1. TiSi2O6 in C2, (001)-plane biaxial strain: -1.5%: rigid-ion Morse (force field) energy relative to the unstrained cell 1.367 meV/atom, mean in-plane stress, positive in tension -1.067 GPa
2. alpha-quartz SiO2, (11-20)-plane biaxial strain: -0.75%: GGA-PBEsol mean electron mass 0.50 m_e; vs measured: SiO2 (amorphous): electron mass = 0.5 m_e (film, tunnelling effective mass, thermally grown thin oxide, Fowler-Nordheim tunnelling)
3. β-FeB in Pnma, +1.6% biaxial strain in the (001) plane: GGA-PBEsol density of states within about 0.2 eV of the Fermi level 0.800 states/eV per atom, spin polarisation near the Fermi level -74.44 %, largest spin moment on one atom 1.206 μB, energy relative to the unstrained cell 6.200 meV/atom, mean in-plane stress, positive in tension 8.292 GPa; vs measured: unstrained FeB (Pnma): ordered moment = 1.1 μB (for Fe, 4 K, magnetisation)
4. MoNbN2 in P-6m2, under uniaxial strain of +1.6% in the [0001] direction, other dimensions fixed: PET-OMat-S (machine-learned potential) energy relative to the unstrained cell 4.231 meV/atom, uniaxial stress, positive in tension 7.921 GPa
5. ordered Ge0.5Si0.5O2 in P63, pressurized to 12 GPa: GGA-PBE lattice constant a 4.725 Å, lattice constant c 8.770 Å, density 3.226 g/cm³, mean distance to the nearest neighbour 1.619 Å
6. ordered In0.5Al0.5N in Pmc21, (001)-plane biaxial strain: +2.4%: GGA-PBE lowest optical phonon at the zone centre (negative if imaginary) 95.20 cm⁻¹
7. cubic perovskite CaPdH3: LDA volume 9.7 Å³/atom
8. BaCaBi in I4/mmm: SevenNet-0 (machine-learned potential) volume 39.4 Å³/atom
9. Sc2InN3 in P-3m1, biaxially strained by +2% in the (10-10) plane, cell otherwise fixed: r²SCAN+D3(BJ) mean electronic relative permittivity 8.632, long-wavelength refractive index (mean over directions) 2.938
10. ZnHgI4 in P-4m2, +2.4% biaxial strain in the (001) plane, other dimensions held: PET-OMat-S+D3(BJ) (machine-learned potential) lowest optical phonon at the zone centre (negative if imaginary) 14.48 cm⁻¹
11. GeSnO3 in Amm2, fixed GeTiO3 cell: GGA-PBEsol calculated smallest direct gap 3.097 eV
12. HgLaTe2 in R-3m: GGA-PBE density of states within about 0.2 eV of the Fermi level 0.666 states/eV per atom, mean Fermi velocity 3.300 10⁵ m/s
13. K4Cr2O5 in C2/c: PBE+U lattice constant a 7.138 Å, lattice constant b 17.14 Å, lattice constant c 6.981 Å, β of the conventional cell 98.30 °
14. Al3As2Sb in P3m1, fixed Ga3As2Sb cell: PBE0 calculated band gap 1.96 eV
15. Na5InGe2 in P21/m, uniaxially strained by +1.6% along [100]: MACE-MPA-0 (machine-learned potential) volume 28.6 Å³/atom
16. ordered In1.5Al0.5PN in Imm2: GGA-PBE energy of formation -0.09 eV/atom